compound, symmetry, system, method, remark, atomic volume [Å³/atom], experiment
MgAl, Cmcm, -, MS0, doubtful: it relaxed to a cell whose proportions differ from the given one's by over 8%, 19.7, -
LaLuO3, R-3, -, PBEsol, -, 15.2, -
Al2O3, Pnma, -, PBEsol, -, 11.0, Al2O3 (R-3c): volume 8.48 Å³/atom (diffraction)
SrCaLi2HfSe5, #8, -, r2SCAN+D3(BJ), -, 23.0, -
InGa5BAs7, R3m, +3% uniaxial strain along [0001], GFN1-xTB (tight binding), -, 22.9, -
K2Li2SeTe, #99, -, r2SCAN+D3(BJ), -, 26.4, -
Sc2PdAu, #123, -, r2SCAN, -, 18.6, -
Lu4Se3S3, #26, -, PBEsol, -, 21.2, -
BaCa2SeO6, #148, -1% biaxial strain in the (0001) plane, HSE06, -, 13.9, -
MgZn5Y4Mn2, #107, -, PBEsol, -, 19.5, -
BaVO2, #166, -, HSEsol, not the ground state, 13.8, -
BaPtTe6, #2, -, r2SCAN, -, 43.1, -
Cr2AlB, #194, -, PET-OMat-S (machine-learned potential), -, 11.4, -
Mn4SSe3, #8, -, MACE-MPA-0 (machine-learned potential), not the ground state, 25.8, -
BaSr2LaO4, Cm, -, SOGGA, -, 17.5, -
rock-salt BaO, Fm-3m, +0.5% biaxial strain in the (001) plane, PBEsol, -, 21.1, -
TaW5, Cmmm, -, CHGNet 0.3.0 (machine-learned potential), -, 16.5, -
Ca3SnS4, #123, at 6 GPa, LDA, -, 20.3, -
In3SbTe2, #164, -, optB86b-vdW, -, 29.5, -
CaIr2O6, #162, -, r2SCAN, doubtful, 12.9, -
TiPtCu, #129, -, vdW-DF2, -, 16.1, -
Pd4AuSn, C2/m, -, r2SCAN+SOC, -, 16.1, -
TaRuAl, #63, -, MACE-MPA-0 (machine-learned potential), -, 15.8, -
SnO, Pca21, -, r2SCAN+rVV10, -, 19.0, SnO (P4/nmm): volume 17.46 Å³/atom (diffraction)
AgIn2Sn2, #42, -, PET-OMAD-S (machine-learned potential), -, 23.7, -
PbCO2Cl, #12, -1% biaxial strain in the (010) plane, PBEsol, -, 15.9, -
B2 NiMn, #221, -0.8% uniaxial strain along [110], PBEsol, -, 11.8, unstrained NiMn (Pm-3m): volume 13.23 Å³/atom (diffraction)
Nb2Ru3Al, #65, -, r2SCAN+SOC, -, 15.0, -
CaPd2Ga3, #191, -, PET-OMAD-S (machine-learned potential), -, 17.3, -
CaTl2SiSe4, I-42m, -, LDA, -, 25.3, -
FeRhCoSi, #216, -1% uniaxial strain along [001], r2SCAN+rVV10, -, 12.0, -
RhCu, #38, -, r2SCAN, -, 12.8, -